PBEsol run on (010)-oriented monoclinic Al5InP6 surface (space group Cm), 17.6 Å thick finished: ionization energy = 5.6 eV
PBEsol run on (100)-oriented tetragonal Hg5Se4Te surface (space group I-4m2), 8.8 Å thick finished: ionization energy = 5.1 eV
PBE run on (11-20)-oriented trigonal CGeSi2 surface (space group P3m1), 6.8 Å thick finished: ionization energy = 4.4 eV
PBEsol run on (11-20)-oriented rhombohedral Al2AsBi surface (space group R3m), 4.3 Å thick finished: ionization energy = 4.9 eV
HSE06@PBE run on (010)-oriented monoclinic HfO2 surface, 5.2 Å thick finished: ionization energy = 5.1 eV
HSE06@PBE run on (110)-oriented zinc-blende AlP surface, 13.6 Å thick finished: ionization energy = 6.2 eV
r²SCAN run on (100)-oriented O2Ti-II surface (space group Pbcn), 11.3 Å thick finished: ionization energy = 8.1 eV [measured: O2Ti (anatase, I41/amd): ionisation energy = 7.3 eV (valence band maximum relative to vacuum)]
r²SCAN run on PtSe4Sn, sheet finished: ionization energy = 5.7 eV
r²SCAN run on (010)-oriented monoclinic Al3AsPSb surface (space group Cm), 6.1 Å thick finished: ionization energy = 5.5 eV
HSE06 run on CdHg2Te3, (010) film, slab thickness ca. 14 Å, Miller indices {110} referred to the underlying cubic lattice finished: ionization energy = 5.5 eV
vdW-DF-cx run on monoclinic S10Sn3Ti2 (space group C2/m), sheet, thickness 1 layer finished: ionization energy = 6.4 eV
PBE run on (010)-oriented monoclinic Sb2SeTe2 surface (space group C2/m), 8.4 Å thick finished: ionization energy = 4.5 eV
r²SCAN+D3(BJ)-ATM run on (11-20)-oriented rhombohedral GaIn4P5 surface (space group R3m), 4.1 Å thick finished: ionization energy = 5.7 eV
r²SCAN run on (0001)-oriented 4H-Ge surface, H-terminated 13.4 Å slab finished: ionization energy = 4.4 eV
PBE+D3(BJ) run on triclinic IO3 (space group P-1), sheet, 2 layers thick finished: ionization energy = 8.0 eV
r²SCAN run on (110)-oriented orthorhombic CdHgTe2 surface (space group Pmc2_1), 8.0 Å thick finished: ionization energy = 5.3 eV
HSE06@PBE run on β-Si3N4 (space group P63/m), (0001) surface, 5.9 Å film finished: ionization energy = 7.0 eV
PBE0@PBE run on α-GeS, sheet, 2 layers thick finished: ionization energy = 5.6 eV [measured: GeS (orthorhombic (GeS-type, Pnma)): ionisation energy = 5.7 eV (photoemission)]
PBE run on SnGeTe2 (space group R3m), (11-20) surface, 6.4 Å film finished: ionization energy = 4.3 eV
HSE03 run on (11-20)-oriented trigonal Pb2S2SnTe surface (space group P3m1), 8.7 Å thick finished: ionization energy = 4.7 eV
HSE06 run on (010)-oriented monoclinic HfO4Ti surface (space group Pc), 4.7 Å thick finished: ionization energy = 8.9 eV
PBE+D3(BJ) run on rhombohedral AsFMo (space group R3m), sheet, 2 layers thick (remark: doubtful) finished: ionization energy = 5.7 eV
vdW-DF2 run on orthorhombic GeTe4Zr (space group Cmc2_1), sheet, thickness 1 layer finished: ionization energy = 4.9 eV
LDA run on 2H-S2W, sheet, 2 layers thick finished: ionization energy = 5.5 eV [measured: S2W (R3m): ionisation energy = 5.74 eV (film, 1 layer)]
TPSS run on Hf2N2O (space group I4/mmm), (101) surface, 11.2 Å film finished: ionization energy = 4.9 eV
PBE run on rhombohedral BiSbSe3 (space group R3m), sheet, 2 layers thick (remark: doubtful) finished: ionization energy = 5.3 eV
LDA run on (11-20)-oriented AlN surface, 7.8 Å thick finished: ionization energy = 6.0 eV [measured: AlN (P63mc): ionisation energy = 9.5 eV (air-exposed epitaxial film, unchanged after sputter and anneal, synchrotron ARUPS)]
r²SCAN run on PbZnS2 (space group Cm), (010) surface, 7.5 Å film (remark: doubtful: the cells may differ in a second way, such as a distortion that only some of them made, so their differences needn't come from the stated change) finished: ionization energy = 5.5 eV
PBE run on (110)-oriented tetragonal BrClLi2 surface (space group P4/mmm), 5.3 Å thick finished: ionization energy = 7.0 eV
PBE run on monoclinic Se3TeW2 (space group C2/m), sheet, 2 layers thick finished: ionization energy = 5.1 eV
PBE+D3(BJ) run on tetragonal CGe2O2 (space group I-4m2), sheet, thickness 1 layer finished: ionization energy = 7.6 eV
r²SCAN run on AlNaSi, (100) film, film thickness ~8 Å finished: ionization energy = 3.4 eV